Simulation summary

| Formula | Space group | System | Theory | Remark | V/N [Å3/atom] | experiment |
|---|---|---|---|---|---|---|
| TiNbSi₄ | C2/m, no. 12 | (001) biaxial strain, ε = -0.75% | r2SCAN meta-GGA | - | 14.4 | - |
| Ga₃ScO₆ | Cm, no. 8 | - | GFN1-xTB (tight binding) | - | 10.8 | - |
| WLi₄O₄ | I4/mmm, no. 139 | - | DFT-LDA | - | 10.2 | - |
| InLuO₃ | R-3, no. 148 | - | SevenNet-0 (machine-learned potential) | - | 13.5 | - |
| Mg2STe | P3m1 | - | SevenNet-0 (machine-learned potential) | - | 28.4 | - |
| MnP | Pnma, no. 62 | - | DFT-LDA | doubtful: a missing or small moment may come from starting with too little spin, or none | 10.8 | volume 12.34 Å³/atom (diffraction) |
| AlNiAgPt | Pmmm, no. 47 | - | DFT (PBEsol) | - | 13.8 | - |
| NiCoW₄ | R-3m, no. 166 | at a pressure of 6 GPa | PET-OMat-S (machine-learned potential) | - | 15.5 | - |
| ZrCoH₃ | Cmcm, no. 63 | treated as non-magnetic | rev-vdW-DF2 | - | 7.8 | - |
| 8H-ZnS | - | - | PET-OMAD-S (machine-learned potential) | - | 19.2 | volume 19.71 Å³/atom (8-layer polytype, diffraction) |
| ordered Mg₀.₂₅Zn₀.₇₅O | P3m1, no. 156 | - | DFT (PBEsol) | - | 11.8 | - |
| BaS | P6₃/mmc, no. 194 | - | PET-OMat-S (machine-learned potential) | - | 33.9 | BaS (Fm-3m): volume 32.58 Å³/atom (diffraction) |